Formula; Symmetry; Case; Theory; Remark; Result; experimental value
tetragonal Sr₄PbS₅; I4/m, No. 87; -; TPSS; doubtful: it includes the strain energy of another functional's geometry; formation energy -1.92 eV atom⁻¹; -
Na₂BrI; -; atomically thin sheet; HSEsol; doubtful; CBM depth below vacuum 1.86 eV; -
tetragonal CrFe₂Rh; I4̄m2, No. 119; -; MACE-MPA-0 (machine-learned potential); -; cell volume per atom 12.3 Å³/atom; -
tetragonal Ti₂RuNiSb₂; I4̄2d, No. 122; -; MACE-MPA-0 (machine-learned potential); -; formation energy -0.60 eV atom⁻¹; -
orthorhombic TaW₃Ir₂; Cmmm, No. 65; -; MACE-MPA-0 (machine-learned potential); -; K_0 301 GPa; -
monoclinic AlVCl₄I₂; C2/m, No. 12; -; r²SCAN+rVV10; -; "theoretical density 3.405 g cm⁻³; mean nearest-neighbour distance 2.425 Å; lattice constant a 6.896 Å; b lattice parameter 10.90 Å; lattice constant c 6.145 Å; angle β between the conventional lattice vectors a and c 90.95 degrees"; -
monoclinic SrAuSe₂; C2/m, No. 12; -; HSE06; -; "theoretical density 6.539 g cm⁻³; mean nearest-neighbour distance 2.629 Å; lattice constant a 8.385 Å; b lattice parameter 12.01 Å; lattice constant c 4.466 Å; angle β between the conventional lattice vectors a and c 90.59 degrees"; -
orthorhombic RuPd₃Ir₂Si₃; Ima2, No. 46; -; HSE12s+SOC; doubtful: it includes the strain energy of another functional's geometry; total-energy difference E − E(ordered Amm2) 2.826 meV per atom; -
monoclinic Bi₂PS₂; C2/m, No. 12; -; LAK; -; formation energy -0.26 eV atom⁻¹; -
monoclinic GeSi₁₃; Cm, No. 8; uniaxial [010] strain of +0.8%; Tersoff (force field); -; "total energy per atom referenced to zero strain 0.556 meV per atom; axial stress under uniaxial loading (tensile positive) 1.109 GPa"; -
monoclinic Li₂NiBr₅; Cm, No. 8; +1.6% biaxial strain parallel to (010); HSE06; -; largest local magnetic moment (spin contribution) 1.003 Bohr magnetons; -
cubic C₄H₁₂Br₄FeAs; F4̄3m, No. 216; at 3 GPa; HSE06+D3; -; "reciprocal of the direction-averaged inverse hole effective mass 0.799 m_e; largest local magnetic moment (spin contribution) 3.919 Bohr magnetons"; -
tetragonal Pb; I4/mmm, No. 139; -; LDA; -; cell volume per atom 29.0 Å³/atom; Pb (Fm-3m): volume 30.32 Å³/atom (diffraction)
NaAg3SnTe4; P-43m; -; SevenNet-l3i5 (machine-learned potential); -; cell volume per atom 35.7 Å³/atom; -
Li2CdGeSe2Te2; Fmm2; -; PET-OMAD-S (machine-learned potential); -; "arithmetic mean of the Voigt and Reuss shear moduli 12.27 GPa; E_VRH 32.62 GPa; Voigt-Reuss-Hill Poisson ratio ν_VRH 0.329; polycrystalline P-wave velocity 3.196 km s⁻¹; v_t (polycrystal) 1.614 km s⁻¹; elastic-constant Debye temperature T_D 179.7 K"; -
rhombohedral BiSb₃S₃; R3̄m, No. 166; -2% biaxial strain parallel to (0001); r²SCAN+D3(BJ); -; cell volume per atom 26.8 Å³/atom; -
cubic SnTe₂; Pa3̄, No. 205; -; PET-OMat-S (machine-learned potential); -; K_0 30 GPa; -
rhombohedral Sn₃Zn₂Te₅; R3̄m, No. 166; at 6 GPa; LDA; -; D(E) averaged from about 0.2 eV below to about 0.2 eV above E_F 0.188 states/eV per atom; -
tetragonal Cs₄KCuO₂S; P4/mmm, No. 123; -; r2SCAN; doubtful; reciprocal of the direction-averaged inverse hole effective mass 2.215 m_e; -
triclinic FeVAs₂O₈F₂; P1̄, No. 2; -; PET-OMat-S (machine-learned potential); -; "arithmetic mean of the Voigt and Reuss shear moduli 39.09 GPa; E_VRH 93.36 GPa; Voigt-Reuss-Hill Poisson ratio ν_VRH 0.194; polycrystalline P-wave velocity 5.208 km s⁻¹; v_t (polycrystal) 3.208 km s⁻¹; elastic-constant Debye temperature T_D 445.9 K"; -
CO2; Pbcn; -; MACE-MPA-0+D3(BJ) (machine-learned potential); -; cell volume per atom 17.5 Å³/atom; CO2 (Pa-3): volume 14.82 Å³/atom (150 K, diffraction)
alpha-SrAl₂O₄; -; -1.5% biaxial strain parallel to (010); PET-OMat-S (machine-learned potential); -; "total energy per atom referenced to zero strain 2.996 meV per atom; mean in-plane stress (negative in compression) -2.279 GPa"; -
orthorhombic AuSi₆F₅; Cmcm, No. 63; -; PET-MAD-S 1.6+D3(BJ) (machine-learned potential); -; minimum optical phonon frequency ω_min at the Γ point (imaginary modes negative) -224.8 cm^-1; -
beta-MgMoO₄; -; uniaxial [100] strain of +1.5%; SevenNet-l3i5 (machine-learned potential); -; cell volume per atom 14.1 Å³/atom; unstrained MgMoO4 (C2/m): volume 13.23 Å³/atom (293 K, diffraction)